Computed values

GGA-PBEsol predicts that rhombohedral Al5PAs4 (space group R3m) (-1% (0001) biaxial strain) has a frequency of the lowest Γ-point optical mode (negative values denote imaginary frequencies) of 51.12 cm-1, an orientationally averaged electronic relative permittivity εr,∞ of 9.231, a direction-averaged n(0) of 3.038 and a ne − no of 0.014.

GGA-PBE predicts that orthorhombic ZrSnH2 (space group Pmm2) has an average DOS within approximately ±0.4 eV of the Fermi level of 0.354 states/eV per atom.

GW (G0W0 from PBE) predicts that antifluorite Li2S (space group Fm-3m) has a calculated min. direct gap of 6.157 eV.

GGA-PBEsol gives Hf2N2O (space group Cmc21) (remark: doubtful) a direction-averaged hole mass mh (harmonic mean) of 1.903 mₑ.

PET-OMat-S (machine-learned potential) predicts that tetragonal GePbCSn (space group P-4m2) has a volume per atom of 24 Å3/atom.

In the lab, InS (Pnnm) shows a smallest direct gap of 2.44 eV (single crystal, 300 K, optical measurements). PBE0 predicts that orthorhombic InS (space group Pnnm) has a calculated min. direct gap of 3.147 eV.

rigid-ion Morse (force field) gives monoclinic ZrTi2O6 (space group C2) (-1.5% (100) biaxial strain) (remark: doubtful) a ΔE vs. the undeformed cell of 0.393 meV/atom and an average in-plane normal stress (+ tensile, − compressive) of -0.115 GPa.

PBE+D3(BJ)-ATM predicts that cubic Au3NbSe4 (space group P-43m) has a volume per atom of 27 Å3/atom.

GGA-PBE predicts that hexagonal Ni2P (space group P-62m) (-1.2% [0001] uniaxial strain) has a mean transverse normal strain of 0.451 %.

GGA-PBE gives orthorhombic MnFePt2 (space group Pmmm) (remark: not the ground state; doubtful) an average DOS within approximately ±0.2 eV of the Fermi level of 0.826 states/eV per atom.

PET-OMAD-S+D3(BJ) (machine-learned potential) predicts that trigonal HfSSe (space group P3m1) has a modulus of rigidity (Hill average) of 32.42 GPa, a modulus of elasticity (Hill average) of 78.32 GPa, an elastic tensor component C11 of 126.1 GPa, an elastic tensor component C12 of 25.44 GPa, an elastic tensor component C13 of 16.12 GPa and an elastic tensor component C33 of 60.93 GPa.

PW91 gives tetragonal Sn2HfTiO6 (space group P4/mmm) a calculated E_gap of 1.2 eV.

rSCAN gives monoclinic Hf2Pt2S7Se (space group Cm) (remark: doubtful: it includes the strain energy of another functional's geometry) a formation energy from the elements of -1.0 eV atom⁻¹.

r²SCAN predicts that cubic GeSnO3 (space group Pm-3m) has a volume per atom of 13 Å3/atom.

GGA-PBEsol predicts that tetragonal Mo4MnFeB4 (space group P4/m) (+3% (001) biaxial strain) has a magnetic moment per atom of 0.4 μB/atom.

GGA-PBEsol gives monoclinic Ge11Si3 (space group Cm) a volume per atom of 22 Å3/atom.

HSE03 predicts that a two-dimensional crystal of SnGePCl has a calculated min. direct gap of 1.634 eV.

PET-OMAD-S (machine-learned potential) predicts that tetragonal SiGe (space group I-4m2) has a volume per atom of 17 Å3/atom.

PBE+D3(BJ) predicts that MgAl2SnO6 (space group P-3m1) (-1% biaxial strain in the (0001) plane) has a volume per atom of 11 Å3/atom.

CHGNet 0.3.0 (machine-learned potential) predicts that tetragonal In3Ga2As5 (space group I-4m2) (-1.5% (100) biaxial strain) has a volume per atom of 27 Å3/atom.

Experimentally, Ga2O3 (C2/m) has a formation enthalpy of -1105 kJ/mol. r²SCAN gives β-Ga2O3 (space group C2/m) (remark: doubtful: it includes the strain energy of another functional's geometry) a formation energy from the elements of -2.1 eV atom⁻¹.

PBE+D3(BJ) gives cristobalite-type BPO4 (space group I-4) (+1% [100] uniaxial strain, lateral dimensions fixed) a ΔE vs. the undeformed cell of 0.234 meV/atom and an applied uniaxial stress (σ > 0 for tension) of 1.477 GPa.

GGA-PBE predicts that cubic Sr2ZrPbO6 (space group Fm-3m) has an electron effective mass m* of 0.38 mₑ.

rVV10 predicts that monoclinic HfZrSe2Te2 (space group P2/m) (+1.2% [001] uniaxial strain) has an average DOS within approximately ±0.2 eV of the Fermi level of 0.162 states/eV per atom, a ΔE vs. the undeformed cell of 0.955 meV/atom and an applied uniaxial stress (σ > 0 for tension) of 0.922 GPa.